{"compound": "BiSbAs2O8", "space_group": "Pm", "system": "+3% uniaxial strain along [001], other dimensions held", "method": "PBE", "calculated energy gap [eV]": 3.02}
{"compound": "Cu2NBr", "space_group": "P-4m2", "method": "SevenNet-l3i5 (machine-learned potential)", "c44 [GPa]": 3.48, "Voigt-Reuss-Hill Poisson ratio ν_VRH": 0.457}
{"compound": "AlCo2Ni intermetallic", "space_group": "P21/m", "method": "PBEsol", "density of states within about 0.2 eV of the Fermi energy [states/eV per atom]": 0.890, "spin polarisation of the electronic states near the Fermi level [%]": -37.12, "maximum local spin moment [Bohr magnetons]": 1.291}
{"compound": "Ga2TeSe", "space_group": "P-6m2", "system": "under 1 GPa", "method": "PBE+D3(BJ)", "remark": "doubtful: the gap is so narrow that the bands may be crossed or inverted", "calculated energy gap [eV]": 0.11, "experiment": "GaTe0.5Se0.5 (alloy, monoclinic, C2/m): band gap 1.8 eV (nanostructure, photoluminescence)"}
{"compound": "HfTiC2 (hafnium titanium carbide)", "space_group": "Pmmn", "method": "PET-MAD-S 1.6 (machine-learned potential)", "bulk modulus [GPa]": 223}
{"compound": "AlBNP", "space_group": "P-6m2", "method": "PET-MAD-S 1.6+D3(BJ) (machine-learned potential)", "E_form [eV per atom]": -0.55}
{"compound": "sodium hexafluoroarsenate", "space_group": "R-3", "method": "HSE06@PBE", "calculated smallest direct gap [eV]": 7.546}
{"compound": "In10GaSn", "space_group": "C2", "method": "LDA", "calculated energy gap [eV]": 0.00}
{"compound": "Pb2GaNbO6 (lead gallium niobium oxide)", "space_group": "P4/mmm", "method": "PBE", "V/N [Å³ per atom]": 13.0}
{"compound": "vacancy-ordered double perovskite cesium hexachloroplatinate", "method": "GLLB-SC", "calculated smallest direct gap [eV]": 3.560, "experiment": "optical gap 2.16 eV (powder)"}
{"compound": "CrSi2", "space_group": "Fm-3m", "method": "MACE-MPA-0 (machine-learned potential)", "softest optical mode frequency at q = 0 (negative if unstable) [cm^-1]": 281.9}
{"compound": "Al4TeSeS2", "space_group": "P3m1", "method": "PBE+D3", "E_form [eV per atom]": -0.68}